Calculated properties

DFT (PBEsol) gives tin germanide (SnGe₂) in Pnnm (remark: without LO-TO splitting) a highest phonon wavenumber at q = 0 (without LO–TO splitting) of 211 cm-1. hybrid DFT (HSE06) gives ordered Hg₀.₅Zn₀.₅Se in P3m1 (remark: without LO-TO splitting) a highest phonon wavenumber at q = 0 (without LO–TO splitting) of 221 cm-1. r2SCAN+rVV10 predicts that beta-PbO in Pbcm (-1% biaxial strain in the (100) plane) (remark: without LO-TO splitting) has a highest phonon wavenumber at q = 0 (without LO–TO splitting) of 442 cm-1. PET-OMAD-S (machine-learned potential) predicts that In3Al2NAs4 in R3m (remark: without LO-TO splitting) has a highest phonon wavenumber at q = 0 (without LO–TO splitting) of 686 cm-1. DFT (PBEsol) predicts that bismuth tungsten oxide (Bi₂WO₆) in Aea2 (remark: without LO-TO splitting) has a highest phonon wavenumber at q = 0 (without LO–TO splitting) of 970 cm-1. In experiments on Bi2WO6 (orthorhombic Aurivillius, Pca21), the highest zone-centre phonon is 816 cm⁻¹ (powder, 300 K, Raman). PET-MAD-S 1.6 (machine-learned potential) predicts that YHfAs in P4/nmm (remark: without LO-TO splitting) has a highest phonon wavenumber at q = 0 (without LO–TO splitting) of 198 cm-1. PET-OMat-S (machine-learned potential) gives monteponite (CdO) (ε_biax = +1.2% in the (001) plane) (remark: without LO-TO splitting) a highest phonon wavenumber at q = 0 (without LO–TO splitting) of 266 cm-1. Experiment gives unstrained CdO (rocksalt, Fm-3m) a highest zone-centre phonon of 262 cm⁻¹ (infrared measurements). GFN1-xTB (tight binding) gives intermetallic Ag₈Ga in I4/mmm (remark: without LO-TO splitting) a highest phonon wavenumber at q = 0 (without LO–TO splitting) of 150 cm-1. PET-OMat-S (machine-learned potential) predicts that Cd₅HgS₂Te₄ in P3m1 (remark: without LO-TO splitting) has a highest phonon wavenumber at q = 0 (without LO–TO splitting) of 265 cm-1. DFT (PBEsol) gives ordered Mg₀.₇₅Cd₀.₂₅S₀.₂₅Se₀.₂₅Te₀.₅ in Cm (remark: without LO-TO splitting) a highest phonon wavenumber at q = 0 (without LO–TO splitting) of 308 cm-1. hybrid DFT (HSE06) gives BaPd2Si in R-3m (remark: without LO-TO splitting) a highest phonon wavenumber at q = 0 (without LO–TO splitting) of 271 cm-1. DFT (r2SCAN) gives Ag2PAsO6 in P-1 (remark: without LO-TO splitting) a highest phonon wavenumber at q = 0 (without LO–TO splitting) of 955 cm-1. hybrid DFT (HSE06) gives CsCdYF6 in P312 (on the lattice of RbCdYF6) (remark: without LO-TO splitting) a highest phonon wavenumber at q = 0 (without LO–TO splitting) of 462 cm-1. DFT (r2SCAN) gives CuTl₂PS₂ in I4̄m2 (remark: without LO-TO splitting) a highest phonon wavenumber at q = 0 (without LO–TO splitting) of 281 cm-1. DFT (r2SCAN) gives BaAuO4 in P-1 (on the lattice of BaCuO4) (remark: without LO-TO splitting) a highest phonon wavenumber at q = 0 (without LO–TO splitting) of 1198 cm-1. rVV10 predicts that ICl₃ in P1̄ (pressure: 6 GPa) (remark: without LO-TO splitting) has a highest phonon wavenumber at q = 0 (without LO–TO splitting) of 341 cm-1. r2SCAN+D3(BJ) predicts that Cl₃F in Cmc2₁ (pressure: 2 GPa) (remark: without LO-TO splitting) has a highest phonon wavenumber at q = 0 (without LO–TO splitting) of 545 cm-1. DFT (PBEsol) gives Pb₂CdSe₂Te in P3m1 (remark: without LO-TO splitting) a highest phonon wavenumber at q = 0 (without LO–TO splitting) of 146 cm-1. DFT (r2SCAN) gives Na₂YKI₅Br in P1 (in the unit cell of Na₂YAgI₅Br) (remark: without LO-TO splitting) a highest phonon wavenumber at q = 0 (without LO–TO splitting) of 189 cm-1. DFT (PBEsol) gives ScInW2O8 in P-3m1 (at 6 GPa) (remark: without LO-TO splitting) a highest phonon wavenumber at q = 0 (without LO–TO splitting) of 1035 cm-1. DFT (r2SCAN) gives yttrium silver oxide (YAgO₂) in C2/m (remark: without LO-TO splitting) a highest phonon wavenumber at q = 0 (without LO–TO splitting) of 609 cm-1. DFT (PBEsol) predicts that intermetallic MnSnNi₁₀ in C2/m (remark: without LO-TO splitting) has a highest phonon wavenumber at q = 0 (without LO–TO splitting) of 304 cm-1. DFT (PBEsol) predicts that gold cadmium aluminum sulfide (AuCdAlS₃) in Cm (remark: without LO-TO splitting) has a highest phonon wavenumber at q = 0 (without LO–TO splitting) of 469 cm-1. DFT (PBEsol) gives BAl₆Sb₆As in R3m (remark: without LO-TO splitting) a highest phonon wavenumber at q = 0 (without LO–TO splitting) of 536 cm-1.